First-principles data

With HSE06, we obtain for Ca2MnTiO6 (P21/c) a calculated band gap of 2.49 eV.
Calculations on Ca2Ge3O8 (R-3c, rhombohedral) with HSE06 yield a calculated band gap of 3.19 eV.
Calculations on the calcium rhenium oxide CaRe2O8 (P-3m1, trigonal) with HSE06 yield a calculated band gap of 5.47 eV.
With G0W0 with spin-orbit coupling, we obtain for the rubidium silver vanadium selenide Rb2AgVSe4 (Fddd, orthorhombic) a calculated band gap of 2.29 eV.
Calculations on SrSi2S5 (I-42d) with r2SCAN yield a calculated band gap of 3.17 eV.
With HSE06, we obtain for Sn2RuTe2 (P21) a calculated band gap of 0.79 eV.
Calculations on Zn2Al2S5 (I-4m2) with HSE06 yield a calculated band gap of 2.57 eV.
With DD-r2SCANH with spin-orbit coupling, we obtain for the gallium aluminum nitride GaAl3N4 (Cm, monoclinic) a calculated band gap of 5.82 eV. In experiments on GaAl3N4 (alloy, P63mc), the band gap is 5.2 eV (film, doped, 295 K, photoluminescence).